trigonal Sr7Al2Se9 (P312) by HSE06 => theoretical band gap 2.6 eV
triclinic Ni3Zn18Si19P40 (P1) by HSE06 => theoretical band gap 0.6 eV
orthorhombic barium cerate (BaCeO3) (Imma) by HSE06 => theoretical band gap 4.1 eV; vs measured: BaCeO3 (Pnma): optical gap 4.1 eV (at an unstated temperature, by optical absorption spectroscopy)
tetragonal Mg3ZnO4 (I4/mmm) by HSE06 => theoretical band gap 4.5 eV
monoclinic CaCd(AsO4)(OH) (C2/c) by HSE06 => theoretical band gap 4.5 eV
hexagonal Lu4Ni3Si3I (P63/mmc) by r²SCAN => theoretical band gap 0.0 eV
monoclinic LiPrO2 (P21/c) by HSE06 (remark: 4f levels left out) => theoretical band gap 5.0 eV
trigonal V2AsTe3I (P3m1) by r²SCAN+D4 => theoretical band gap 0.6 eV